Computed values

HSE predicts that β-mercuric sulfide (F-43m) (+1% uniaxial strain along [001], other dimensions held) has a theoretical electronic band gap of 0.38 eV. In the lab, HgS (F-43m) shows an optical gap of 0.54 eV (film, absorption edge from transmission and reflection).

GLLB-SC gives Ga8AsN7 (P3m1) a theoretical electronic band gap of 1.22 eV.

HSE gives Al2AgCuMg2 (C2/m) a theoretical electronic band gap of 0.00 eV.

HSE gives AuAg5Mg3Ca3 (Cm) a theoretical electronic band gap of 0.00 eV.